Calculated properties

Formula; Space group; Case; measured; Functional; Result
Ba2PdSb; Fm-3m; (211) surface; -; DFT-r2SCAN; surface energy γ 0.29 J/m2
Nd₄HfTi₃O₁₄; R3̄m; -; -; DFT-r2SCAN; volume per atom 12.8 A^3/atom
CsAu₃S₂; P3̄m1; -; volume = 28.11 Å³/atom (diffraction); r2SCAN+rVV10; volume per atom 27.8 A^3/atom
AgBa₂O₂I; R3̄m; -; -; DFT-HSE06; calculated smallest direct band-gap energy E_g,dir 3.87 eV
CsPt2Ag3; P6/mmm; (11-21) surface; -; DFT-PBE; surface energy γ 0.39 J/m2
4H-SiC, doped with 10^20.3 cm⁻³ Al, grown at 1200 °C with anion share 1; -; -; -; VASP (PBEsol with hybrid band edges); "log10 of the hole concentration in cm⁻³ 16.31; log₁₀(compensating charge density/cm⁻³) 19.59; supersaturation Δμ 0.792 eV"
Ta2RuPtSn2; P-4m2; interstitial He; -; DFT-r2SCAN; "binding energy (BE) of one additional He atom -1.17 eV; lattice volume expansion due to a single helium interstitial 2.6 Å3; He-induced change in net cell magnetic moment (one atom added) 0.00 μB"
SrYSi₄N₇; P6₃mc; -; -; DD-r2SCANH with spin-orbit coupling; calculated band-gap energy 4.97 eV